DFT results

Crystal, Space group, experiment, Functional, Average volume per atom [Å³/atom]
hexagonal Lu-Rh-Ag-Sn compound Lu₃RhAg₂Sn₃, "P6̄2m, #189", -, r2SCAN meta-GGA, 21.5
rhombohedral potassium uranium oxide (K₃U₄O₁₂), "R3̄m, #166", -, r²SCAN+U, 16.4
monoclinic sodium niobium fluoride (Na₂NbF₇), "C2, #5", -, DFT (PBE), 18.1
monoclinic F1 O2 Ti2, "C2/c, #15", -, r2SCAN meta-GGA, 11.1
LuOI, Pnma, "LuOI (P4/nmm): volume 22.80 Å³/atom (293 K, diffraction)", r²SCAN+rVV10, 22.5
C15 CaPd2, Fd-3m, -, DFT (PBE), 19.3
tetragonal barium cobalt oxide (Ba₄CoO₅), "P4/nmm, #129", -, PBE+U, 19.2
hexagonal europium silver phosphide (EuAgP), "P6₃/mmc, #194", volume 22.46 Å³/atom (diffraction), r2SCAN meta-GGA, 22.1
orthorhombic cesium sodium bromide (Cs₂NaBr₃), "Pmmm, #47", -, r²SCAN+rVV10, 37.7
orthorhombic lithium manganese arsenide (Li₇Mn₅As₆), "C222, #21", -, DFT (PBE), 17.6
SrTiTeO6, P312, -, HSE06 hybrid DFT, 13.9
tetragonal Hf-Os-Cu-Al compound Hf₂Os₂CuAl₂, "I4mm, #107", -, r2SCAN meta-GGA, 15.8
monoclinic aluminum titanium oxide (Al₂Ti₂O₇), "Cm, #8", -, r2SCAN meta-GGA, 10.5
hexagonal Zr-Fe-Al compound Zr₆FeAl₂, "P6̄2m, #189", volume 20.29 Å³/atom (diffraction), DFT (PBE), 20.2
rhombohedral Gd-Pt compound GdPt₉, "R3̄m, #166", -, DFT (PBE), 17.4
rutile NiF2, P42/mnm, volume 11.12 Å³/atom (diffraction), r²SCAN+U, 11.2
tetragonal Hf-Rh-Au compound HfRhAu, "P4/nmm, #129", -, r2SCAN meta-GGA, 17.3
orthorhombic cesium copper hafnium sulfide (CsCuHfS₃), "Cmcm, #63", -, r²SCAN+rVV10, 23.2
tetragonal barium scandium ruthenium oxide (Ba₂ScRuO₆), "I4/mmm, #139", -, r2SCAN meta-GGA, 13.5
monoclinic sodium chromium oxide (NaCr₂O₄), "P2₁/m, #11", -, r²SCAN+U, 11.7
SrZn5, P6/mmm, SrZn5 (Pnma): volume 19.59 Å³/atom (diffraction), r2SCAN meta-GGA, 18.2
Li2ThHg, Fm-3m, -, r2SCAN meta-GGA, 20.4
orthorhombic Ge1 Ni1 Se1, "Pca2₁, #29", -, r2SCAN meta-GGA, 16.2
orthorhombic Al1 P1 Se1 Zn1, "Pmn2₁, #31", -, r2SCAN meta-GGA, 21.9